Calculations on Cl$_{2}$GaI (space group P$\bar{1}$) (at p = 2 GPa) with HSE06+D3 yield a calculated smallest direct gap of 4.326 eV.
Measurements on MoPt2 (Immm) find a volume of 14.77 Å³/atom (diffraction). Calculations on MoPt$_{2}$ (space group Immm) with BEEF-vdW yield a volume of 16 Å³ per atom.
With rev-vdW-DF2, we obtain for Cl$_{4}$Rb$_{3}$Tl (space group I4/mmm) ((100)-plane biaxial strain: +1.5%) a calculated band gap of 3.8 eV.
With PET-OMat-S (machine-learned potential), we obtain for MoNi (space group P4/nmm) (in the TaNi lattice) a lowest optical phonon at the zone centre (negative if imaginary) of -89.55 cm⁻¹.
With DFT (r2SCAN), we obtain for Au$_{2}$CuPt$_{3}$ (space group P$\bar{3}$m1) (uniaxially strained by -1% along [1$\bar{1}$00]) a lowest optical phonon at the zone centre (negative if imaginary) of 26.25 cm⁻¹.
With SCAN, we obtain for SZr$_{2}$ (space group P6$_{3}$/mmc) a volume of 20 Å³ per atom.
With PET-MAD-S 1.6 (machine-learned potential), we obtain for In2SeS (space group Pmn21) a volume of 26 Å³ per atom.
Calculations on AlAsCdSe (space group R3m) with DFT (PBEsol) yield a bulk modulus of 61 GPa.
With optPBE-vdW, we obtain for Pd$_{2}$W (space group Immm) a density of states within about 0.2 eV of the Fermi level of 0.611 states/eV per atom, a mean Fermi velocity of 4.772 10⁵ m/s, a Drude plasma energy (mean over directions) of 5.274 eV and a resistivity times mean free path, ρλ (mean over directions) of 9.947 10⁻¹⁶ Ω m².
In the lab, SbTaO4 (stibiotantalite, Pna21) shows a refractive index of 2.452 (at 589 nm, greatest principal value). With DFT (r2SCAN), we obtain for SbTaO4 (space group Pnc2) a mean electronic relative permittivity of 5.635 and a long-wavelength refractive index (mean over directions) of 2.374.
With hybrid DFT (HSE06), we obtain for CsHS$_{3}$ (space group P2$_{1}$) a lowest optical phonon at the zone centre (negative if imaginary) of 21.93 cm⁻¹.
With DFT (r2SCAN), we obtain for K$_{2}$PbSTe (space group P2$_{1}$/m) (+3.6% shear deformation between [100] and [010]) a mean distance to the nearest neighbour of 2.893 Å, a shortest distance from Pb to its first shell of neighbours of 2.564 Å and a longest distance from Pb to its first shell of neighbours of 2.564 Å.
With PET-OMat-S (machine-learned potential), we obtain for FeLu$_{3}$Sb (space group Pm$\bar{3}$m) a lowest optical phonon at the zone centre (negative if imaginary) of 46.52 cm⁻¹.
Calculations on Ag$_{2}$HgS$_{2}$SeSnTe (space group Cm) with DFT (r2SCAN) yield a density of 6.042 g/cm³, a mean distance to the nearest neighbour of 2.546 Å, a lattice constant a of 8.676 Å, a lattice constant b of 8.319 Å, a lattice constant c of 7.476 Å and a β of the conventional cell of 124.8 °.
With SCAN, we obtain for magnesium cyanamide (MgCN$_{2}$) (space group R$\bar{3}$m) (remark: doubtful: it includes the strain energy of another functional's geometry) an energy relative to the P63/mmc structure of -0.70 meV/atom.
With HISS, we obtain for Au$_{4}$V (space group C2/m) a volume of 17 Å³ per atom.
Calculations on Bi$_{2}$GeMg (space group I$\bar{4}$2d) with B3PW91 yield a volume of 35 Å³ per atom.
With DFT (r2SCAN), we obtain for AlGaK$_{2}$Se$_{4}$ (space group I$\bar{4}$) a density of 3.543 g/cm³, a mean distance to the nearest neighbour of 2.614 Å, a lattice constant a of 7.245 Å, a lattice constant c of 8.765 Å, a mean distance from Ga to its 4 nearest neighbours of 2.419 Å and a mean distance from Al to its 4 nearest neighbours of 2.394 Å.
With DFT-LDA, we obtain for Al$_{4}$As$_{3}$P (space group Pm) a volume of 22 Å³ per atom.
With PBEsol+D3(BJ), we obtain for Ca$_{4}$N$_{4}$SSe (space group C2) a density of states within about 0.4 eV of the Fermi level of 0.497 states/eV per atom and an energy of mixing from Ca2N2S and Ca2N2Se in the C2/c structure of 3.468 meV/atom.
With DFT (PBEsol), we obtain for Cu$_{4}$K$_{2}$LiNaSe$_{4}$ (space group C2/m) an elastic Debye temperature of 272.4 K.
With PET-OMAD-S (machine-learned potential), we obtain for STeZn$_{2}$ (space group I$\bar{4}$2d) a volume of 23 Å³ per atom.
With r²SCAN+SOC, we obtain for ZrAl3-type InPd$_{3}$ (uniaxially strained by -1% along [001]) a density of states within about 0.2 eV of the Fermi level of 0.295 states/eV per atom, an energy relative to the unstrained cell of 0.372 meV/atom and a uniaxial stress, positive in tension of -0.706 GPa.
With vdW-DF-C09, we obtain for ClSeY (space group F$\bar{4}$3m) a volume of 25 Å³ per atom.
With hybrid DFT (HSE06), we obtain for NiAs-type barium oxide a volume of 20 Å³ per atom.
Calculations on LiAg4Br5 (space group I4/m) with r²SCAN+D3(BJ)-ATM yield a formation energy of -0.8 eV per atom.
Calculations on CuLaS$_{3}$Sn (space group P2$_{1}$/m) ((001)-plane biaxial strain: +2%) with DFT (r2SCAN) (remark: doubtful: it relaxed to a cell whose proportions differ from the given one's by over 8%) yield an energy relative to the unstrained cell of 2.155 meV/atom and a mean in-plane stress, positive in tension of 0.706 GPa.
Calculations on MnRu$_{2}$V (space group P4/mmm) with optB88-vdW+SOC yield a magnetic moment of 0.9 μB per atom.
With HSEsol, we obtain for HfCu2 (space group P6/mmm) (+0.75% biaxial strain in the (0001) plane) (remark: without LO-TO splitting) a highest zone-center phonon of 227 cm⁻¹.
With PET-OMAD-S (machine-learned potential), we obtain for β-Si3N4 (space group P63/m) (+3.38% shear strain between [0001] and [11-20]) a lowest optical phonon at the zone centre (negative if imaginary) of 170.8 cm⁻¹.
Calculations on N$_{2}$YZr (space group C2/m) with hybrid DFT (HSE06) yield a volume of 13 Å³ per atom.
Calculations on B$_{4}$InN$_{5}$ (space group Imm2) with DFT (r2SCAN) yield a density of 5.141 g/cm³, a mean distance to the nearest neighbour of 1.625 Å, a lattice constant a of 2.707 Å, a lattice constant b of 14.04 Å, a lattice constant c of 3.875 Å and a mean distance from the B site to its 4 nearest neighbours of 1.619 Å.